DFT results

compound; space group; system; functional; remark; result; measured
Al4GaSb5; Imm2; (100) slab, 6.5 Å slab; PET-MAD-S 1.6 (machine-learned potential); -; E_surf 0.66 J/m²; -
ZnSiSb2; R3m; -; PBE; -; "lattice parameter along the a axis 4.336 Å; unit cell dimension c 21.08 Å"; -
NiCoAs2; P-3m1; (11-20) slab, 7.2 Å slab; PBE; -; WF 4.95 eV; -
monoclinic NbYO4; -; (110) slab, 14.4 Å slab; optB88-vdW; -; E_vac − E_VBM 5.60 eV; -
Si2Ge3C3; R3m; -; SCAN; -; average volume per atom 13.8 Å3/atom; -
HgP4; P2_1/c; -; HSE06@PBE; -; calculated lowest direct bandgap 1.240 eV; -
Bi2InTl; Pmma; (100) slab, 4.8 Å slab; PBEsol; doubtful; electronic density of states near the Fermi level (within about 0.2 eV) 0.386 states/eV per atom; -
CoNiAl2; P4/mmm; Zn substituting for Co, 1 in 8; PBEsol; -; "electronic density of states near the Fermi level (within about 0.4 eV) 0.493 states/eV per atom; DOS spin polarization near EF -0.11 %; total spin magnetic moment of the cell 2.323 μB; maximum local spin moment 0.477 μB"; -
Bi2Mg2Sr; P-3m1; (11-20) slab, 7.3 Å slab; PBE; -; E_surf 0.52 J/m²; -
Si3CGe2; Cm; B substituting for C (site 2 of 2), 8.33% B; LDA; -; electronic density of states near the Fermi level (within about 0.4 eV) 0.122 states/eV per atom; -
Al2NP; P3m1; -; LDA; -; "lattice parameter along the a axis 3.435 Å; unit cell dimension c 5.734 Å; density ρ 2.804 g/cc; nearest-neighbor distance averaged over all atoms 2.013 Å; separation of the closest pair of atoms 1.889 Å"; -
WMoSe4; Pmmn; sheet, 2 layers; optB88-vdW; -; calculated band gap Eg 1.25 eV; Mo0.5W0.5Se2 (monolayer, P63/mmc): optical gap = 1.57 eV (monolayer, 300 K, photoluminescence)
Na3PN2O6; Imm2; (010) slab, 5.2 Å slab; HSE06@PBE; -; calculated lowest direct bandgap 4.374 eV; -
AuIrMo6; Pm-3; In_Au, substituted fraction x = 1/4; PBE; doubtful: the average over energy may be far from the value at the Fermi level itself, and can even change the other way; electronic density of states near the Fermi level (within about 0.4 eV) 1.006 states/eV per atom; -
ullmannite-type PdSbS; -; (001) slab, 9.4 Å slab; PBEsol; doubtful: it includes the strain energy of another functional's geometry; E_surf 0.67 J/m²; -
cuprite-type Ag2O; Pn-3m; (111) slab, 8.0 Å slab; HSE06+D3(BJ)-ATM; -; electron affinity 3.87 eV; -